{"formula": "LiCrO2", "sg": "Fd-3m", "xc": "r2SCAN", "site magnetic moment (max.) [μ_B]": 2.38, "Js [T]": 0.00, "FM stabilisation energy against the most favourable competing order [meV per magnetic atom]": -63, "observed": "LiCrO2 (R-3m): ordered moment = 2.68 μB (for Cr, give or take 0.13)"}